When Sn2Si4C5Ge in Pm (uniaxially strained by +1.2% along [100]) is calculated with PBEsol, the density of states N(E) averaged over approximately E_F ± 0.4 eV is 0.096 states/eV per atom, the E(ε) − E(0) is 1.125 meV atom⁻¹ and the stress along the uniaxial loading direction (positive for tension) is 2.293 GPa.

When InBPSb in Pmm2 is calculated with PBE, the frequency of the lowest Γ-point optical mode (negative values denote imaginary frequencies) is 51.04 cm⁻¹.

We ran PBEsol on double perovskite Ba2YNbO6 (uniaxially strained by -4.5% along [111]) and found that its calculated band gap is 2.80 eV. When unstrained Ba2YNbO6 (Fm-3m) is measured, the band gap is 3.8 eV (powder, diffuse reflectance).

When a 2D sheet of InGaSe3 is calculated with PBE, the calculated smallest valence-to-conduction band gap at the same k-point is 0.469 eV.

We ran r2SCAN on a 2D sheet of WO2 and found that its average nearest-neighbor distance is 2.044 Å, its height difference Δz between the highest and lowest atoms is 2.464 Å, its unit-cell edge length a is 2.824 Å and its average O-site bond length (3 nearest neighbors) is 2.044 Å.

When a 2D sheet of GeSSe (in-plane uniaxial ε = -2.4%, ⊥ shortest lattice translation) is calculated with PBE, the E(ε) − E(0) is 3.645 meV atom⁻¹ and the uniaxial membrane stress (negative in compression) is -1.438 N/m.

We ran SevenNet-0+D3(BJ) (machine-learned potential) on In2GaAlN4 in P3m1 (at p = 9 GPa) and found that its atomic volume is 12.7 Å³ per atom.

We ran r2SCAN on Ge2CO6 in C2 and found that its electron effective mass is 0.52 m0.

When Cs2Li2SiO4 in P-1 is calculated with HSE06@PBE, the calculated smallest valence-to-conduction band gap at the same k-point is 5.541 eV.

When GeO2 in Fddd is calculated with PBEsol, the volumetric mass density is 3.424 g/cc, the unit-cell edge length a is 5.051 Å and the length of lattice vector c is 15.65 Å. Experiment gives GeO2 (phase not stated) a density of 4.228 g/cm³ (298 K).

We ran PBEsol on ScBi2GaO6 in R-3 (-3% biaxial strain parallel to (0001)) and found that its unit-cell edge length a is 5.504 Å, its length of lattice vector c is 13.81 Å, its volumetric mass density is 8.645 g/cc, its average nearest-neighbor distance is 2.049 Å, its distance from oxygen to the closest atom in its first coordination shell is 1.963 Å and its longest O bond length in the first coordination shell is 2.057 Å.

We ran PBE on ordered Cd0.6Mg0.4S in R3m and found that its volumetric mass density is 3.644 g/cc, its average nearest-neighbor distance is 2.506 Å, its unit-cell edge length a is 4.132 Å, its length of lattice vector c is 50.50 Å and its average Mg-site bond length (4 nearest neighbors) is 2.488 Å.

When a 2D sheet of Al3In2GaSe6Te3 is calculated with PBEsol (remark: doubtful), the valence band maximum below the vacuum level is 5.45 eV.

When LiAgN2O4 in Cm is calculated with SevenNet-l3i5+D3(BJ) (machine-learned potential), the atomic volume is 11.4 Å³ per atom.

When WC-type NbN in P-6m2 is calculated with PET-OMAD-S (machine-learned potential), the elastic stiffness constant C44 is 182.3 GPa.

When GeBi2Sb2S7 in P3m1 is calculated with LDA, the atomic volume is 22.9 Å³ per atom.